We ran PBEsol on FePd (Pm-3m) (at 4.5 GPa) (remark: not the ground state) and found that its density of states within about 0.2 eV of the Fermi level is 1.407 states/eV per atom, its mean Fermi velocity is 2.806 10⁵ m/s, its spin polarisation near the Fermi level is -86.24 % and its largest spin moment on one atom is 3.022 μB. In the lab, FePd (CuAuI type, P4/mmm) at ambient pressure shows an ordered moment of 2.85 μB (for Fe). When lanthanum lutetium oxide (P$\bar{3}$m1, #164) (at 6 gigapascals) is calculated with PBE0@PBE, the calculated band gap is 6.16 eV. When LaLuO3 (Pnma) is measured, the optical gap is 5.6 eV (at an unstated temperature, on a single crystal).